DFT results

Calculations on MnGe2Cl6 (C2/m) with DFT-HSE06 yield a theoretical VBM–CBM gap of 3.87 eV.

Calculations on LaCuSi3 (#107) with DFT-r2SCAN yield a theoretical VBM–CBM gap of 0.00 eV.

With DFT-HSE06, we obtain for K2HoYSe4 (P2/m) (remark: 4f levels left out) a theoretical VBM–CBM gap of 2.74 eV.

With DFT-HSE06, we obtain for CaNi2Sb2 (#129) a theoretical VBM–CBM gap of 0.00 eV.

With DFT-HSE06, we obtain for CaAl4Si2O11 (#9) a theoretical VBM–CBM gap of 7.36 eV.

With DFT-HSE06, we obtain for ThSn2O6 (#12) a theoretical VBM–CBM gap of 4.56 eV.

Calculations on Li2SnTeO6 (#34) with DFT-HSE06 yield a theoretical VBM–CBM gap of 4.21 eV. In the lab, it shows a band gap of 4.0 eV.

With DFT-HSE06, we obtain for LaHgO2Cl (#11) a theoretical VBM–CBM gap of 4.24 eV.

Calculations on La2MnPd9 (P4/mmm) with DFT-r2SCAN yield a theoretical VBM–CBM gap of 0.00 eV.

Calculations on TiVCoAl (#216) with DFT-HSE06 yield a theoretical VBM–CBM gap of 0.68 eV.

With DFT-HSE06, we obtain for CaLaFeTiO6 (#7) a theoretical VBM–CBM gap of 3.47 eV.

With DFT-HSE06, we obtain for CaAgScSe3 (#11) a theoretical VBM–CBM gap of 1.31 eV.

Calculations on Y4N2Te3 (C2/m) with DFT-HSE06 yield a theoretical VBM–CBM gap of 1.12 eV.

With r2SCAN+U, we obtain for Sr2MnGaO5 (#69) a theoretical VBM–CBM gap of 1.57 eV.

Calculations on Sr2Cr(CO3)F5 (P21/c) with r2SCAN+U yield a theoretical VBM–CBM gap of 4.17 eV.

Calculations on CsMnBr3 (#194) with DFT-HSE06 yield a theoretical VBM–CBM gap of 4.75 eV.

With DFT-HSE06, we obtain for CsSi (#218) a theoretical VBM–CBM gap of 2.13 eV.

Calculations on Sr2AlSnS5 (Cmc21) with DFT-HSE06 yield a theoretical VBM–CBM gap of 0.00 eV.

Calculations on Cu2GeSe2S (#44) with DFT-HSE06 yield a theoretical VBM–CBM gap of 0.00 eV.

With DFT-r2SCAN, we obtain for Ba2CuAu (#26) a theoretical VBM–CBM gap of 0.00 eV.

With DFT-HSE06, we obtain for Cs2(OH)At (#11) a theoretical VBM–CBM gap of 3.90 eV.

With DFT-HSE06, we obtain for Ag2ThF6 (#71) a theoretical VBM–CBM gap of 4.29 eV.

With DFT-r2SCAN, we obtain for CuZrS3 (P21/m) a theoretical VBM–CBM gap of 0.10 eV.

With DFT-HSE06, we obtain for C18H18O (#4) a theoretical VBM–CBM gap of 3.49 eV.